First-principles data

At the r2SCAN+SOC level, orthorhombic Hf$_2$ZrGa$_3$Al$_6$ [#69] shows a volume of 17.1 Å^3/atom.
At the r2SCAN meta-GGA level, tetragonal B$_2$AsN [#115] (+1% biaxial strain in the (001) plane) shows a volume of 9.7 Å^3/atom.
According to DFT (PBEsol), tetragonal Cs$_2$SrCaAs$_2$ [#115] has a volume of 37.7 Å^3/atom.
At the DFT-LDA level, cubic LiRhAl$_2$ [#225] shows a volume of 13.1 Å^3/atom. As measured, it has a volume of 13.35 Å³/atom (diffraction).